{"compound": "RbAsCl3F", "space_group": "P1, #1", "method": "PBEsol", "elastic Debye temperature [K]": 100.2}
{"compound": "LaSe2", "space_group": "C2/m, #12", "method": "LDA", "calculated band gap [eV]": 1.18, "experiment": "LaSe2 (P21/c): band gap = 1.06 eV (film, optical transmission)"}
{"compound": "ZnS", "space_group": "I4/m, #87", "method": "r2SCAN", "lowest optical phonon at the zone centre (negative if imaginary) [cm⁻¹]": 57.86, "mean electronic relative permittivity": 4.657, "long-wavelength refractive index (mean over directions)": 2.158, "birefringence (extraordinary less ordinary index)": 0.034, "experiment": "ZnS (cubic): refractive index = 2.368 (wavelength not clearly stated); ZnS (cubic, F-43m): electronic permittivity = 5.13; ZnS (wurtzite, P63mc): size of the birefringence = 0.004 (single crystal, at 1400 nm)"}
{"compound": "TaW3Ag2", "space_group": "Cmmm, #65", "method": "LDA", "density of states within about 0.2 eV of the Fermi level [states/eV per atom]": 0.641}
{"compound": "La3SnO", "space_group": "Pm-3m, #221", "method": "r2SCAN", "Poisson's ratio (Hill average)": 0.290, "longitudinal speed of sound in a polycrystal [km/s]": 4.186, "transverse speed of sound in a polycrystal [km/s]": 2.276, "elastic Debye temperature [K]": 255.7}
{"compound": "GeSi2", "space_group": "Imm2, #44", "method": "PET-MAD-S 1.6 (machine-learned potential)", "mean lattice thermal conductivity at 300 K [W/(m K)]": 81.11, "mean lattice thermal conductivity at 300 K with a single isotope of each element [W/(m K)]": 91.00}
{"compound": "Sc2GeTe", "space_group": "R3m", "method": "r2SCAN", "formation energy [eV/atom]": -1.13}
{"compound": "SrPbHf2O6", "space_group": "Imm2, #44", "method": "DD-r²SCANH", "calculated band gap [eV]": 5.33}